DFT results

CuEu4PdZn2 [P-6m2]
functional: rVV10
elastic constant C33: 26.15 GPa
elastic constant C44: 12.70 GPa
largest atomic spin magnetic moment: 6.917 μB
Poisson's ratio (Voigt–Reuss–Hill average): 0.315
polycrystalline longitudinal sound velocity: 2.539 km s⁻¹
transverse sound velocity vt of the polycrystalline aggregate: 1.321 km s⁻¹

Mo2PtSe2Te4 [P-6m2], biaxially strained by +2% in the (0001) plane
functional: HSE06
calculated energy band gap: 0.00 eV

Cd4Cu2OS5 [C2/m], using the Ca4Cu2S5O cell parameters
functional: HSE06
calculated energy band gap: 0.00 eV

FeNbO6Pb2 [Fm-3m]
functional: HSE06
remark: not the ground state
volume per atom: 12.7 Å³ per atom

CuMoRuW [Pmm2]
functional: WC
remark: doubtful: it includes the strain energy of another functional's geometry
E_form: 0.15 eV per atom

ordered Ga0.625Al0.375Se0.875S0.125 [P3m1], shear strain of +3% between the [11-20] and [0001] directions
functional: rev-vdW-DF2
directionally averaged hole effective mass (harmonic mean): 0.341 mₑ
E_strained − E_unstrained: 0.590 meV atom⁻¹
shear stress τ: 0.261 GPa

Sn3PtS7Te [R3m]
functional: PBEsol
directionally averaged hole effective mass (harmonic mean): 0.815 mₑ
shear modulus (VRH average): 24.88 GPa
Young's modulus (Voigt–Reuss–Hill average): 62.16 GPa
elastic constant C11: 66.49 GPa
elastic constant C12: 21.70 GPa

ordered AlP0.8Sb0.2 [R3m], +1.5% axial strain along [0001] at fixed cross-section
functional: WC
density of electronic states g(E) within roughly 0.2 eV on either side of the Fermi level: 0.045 states/eV per atom

ordered TiP0.5Sb0.5 [P63/mmc], +2% axial strain along [11-20] at fixed cross-section
functional: r²SCAN
reflectance R at λ = 589 nm: 42.77 %
refractive index at 589 nm: 3.324
k (589 nm): 2.130
refractive index at 193 nm: 1.704
k (193 nm): 2.394

ordered Hf0.75Zr0.25PdGe [Pm]
functional: PBEsol
calculated energy band gap: 0.00 eV

CoGeOS [P4/nmm]
functional: vdW-DF3-opt2
density of electronic states g(E) within roughly 0.2 eV on either side of the Fermi level: 0.473 states/eV per atom

InBi2Te4 [Pbam]
functional: r²SCAN
remark: doubtful: it relaxed to a cell whose proportions differ from the given one's by over 8%
volume per atom: 35.4 Å³ per atom

AlGdPd [P-62m]
functional: MVS
density of electronic states g(E) within roughly 0.2 eV on either side of the Fermi level: 0.648 states/eV per atom
spin polarisation near the Fermi level: 5.41 %
largest atomic spin magnetic moment: 6.871 μB

CdMnSSe [Pmm2]
functional: TM
remark: doubtful: the gap is so narrow that the bands may be inverted
effective mass of electrons: 1.45 mₑ

Ba2TiNbO6 [P4/mmm], +3.38% shear strain between [100] and [001]
functional: PBEsol
density of electronic states g(E) within roughly 0.2 eV on either side of the Fermi level: 0.204 states/eV per atom
E_strained − E_unstrained: 4.762 meV atom⁻¹
shear stress τ: 3.461 GPa

V4AuAlSi2 [P-6m2]
functional: r²SCAN
volume per atom: 15.3 Å³ per atom

Co2Ni9Pd [P4/mmm]
functional: SevenNet-0 (machine-learned potential)
elastic constant C44: 106.0 GPa
Poisson's ratio (Voigt–Reuss–Hill average): 0.354
polycrystalline longitudinal sound velocity: 5.788 km s⁻¹
transverse sound velocity vt of the polycrystalline aggregate: 2.752 km s⁻¹
Debye temperature (elastic): 411.4 K

ordered Pd4Se0.5S0.5 [P-4], +1.6% axial strain along [100] at fixed cross-section
functional: SevenNet-l3i5 (machine-learned potential)
E_strained − E_unstrained: 2.334 meV atom⁻¹
uniaxial stress (+ tensile, − compressive): 2.886 GPa

Mg4Zn3O7 [R-3m], -1% biaxial strain in the (0001) plane
functional: MACE-MPA-0+D3(BJ) (machine-learned potential)
volume per atom: 9.5 Å³ per atom

HfPd8 [I4/mmm]
functional: HSE06
density of electronic states g(E) within roughly 0.2 eV on either side of the Fermi level: 0.604 states/eV per atom

Pd3Y2Zn [P4/mmm]
functional: OFR2
remark: doubtful: the k-mesh, or the interpolation on it, may be too coarse
density of electronic states g(E) within roughly 0.2 eV on either side of the Fermi level: 0.481 states/eV per atom

Br6C2Zn [P21/c], P = 2 GPa
functional: MACE-MPA-0+D3(BJ) (machine-learned potential)
volume per atom: 27.2 Å³ per atom

Mg2Zn4SeTe5 [P3m1]
functional: PBEsol
remark: doubtful
c-axis lattice parameter: 21.36 Å

CuGaO2 [Pna21], -0.8% biaxial strain in the (010) plane
functional: PBEsol
volume per atom: 11.6 Å³ per atom
measured: unstrained CuGaO2 (Pna21): volume 11.90 Å³/atom (293 K, diffraction)